DFT results

Crystal & Space group & Case & Method & Remark & Average volume per atom [Å^3/atom] & lab value \\
\hline
rock salt GaN & - & - & rSCAN & - & 9.4 & GaN (P63mc): volume 11.52 Å³/atom (diffraction) \\
CoGeN2 & P63/mmc & - & MACE-MPA-0 (machine-learned potential) & doubtful: it relaxed to a cell whose proportions differ from the given one's by over 8% & 10.0 & - \\
BaRhCoP$_2$ & I$\bar{4}$m2 & - & r2SCAN & - & 18.8 & - \\
SnPb3STeSe2 & Pmm2 & +2% [100] uniaxial strain & PBEsol & - & 28.9 & - \\
CsRb$_3$Fe$_2$O$_4$ & Amm2 & - & HSE06 & - & 24.8 & - \\
Ba$_2$IrCu & R3m & - & r²SCAN+SOC & - & 35.3 & - \\
Ag$_2$BiAsO$_6$ & C2 & under uniaxial strain of +1.2% in the [100] direction & r2SCAN & - & 13.8 & - \\
Sn$_4$Se$_2$STe & Cmmm & - & PBEsol & - & 26.7 & - \\
SrMg$_2$Pd & R3m & - & r²SCAN+SOC & - & 27.1 & - \\
CdZn$_5$Se$_6$ & P$\bar{4}$m2 & - & PBEsol & - & 23.2 & - \\
Rb$_2$MnI$_4$ & I4/mmm & - & r2SCAN & - & 43.4 & - \\
rh-In$_2$O$_3$ & - & (11$\bar{2}$0) biaxial strain, ε = +1.5% & PET-OMAD-S+D3(BJ) (machine-learned potential) & - & 12.8 & unstrained In2O3 (R-3c): volume 12.61 Å³/atom (diffraction) \\